[DFT-r2SCAN] monoclinic Be5Te3Se2 (space group C2, monoclinic): volume = 20.4 Å³ per atom
[DFT-r2SCAN] orthorhombic La4O4Se3 (space group Amm2, orthorhombic): volume = 21.2 Å³ per atom [experiment: volume = 21.02 Å³/atom (298 K, diffraction)]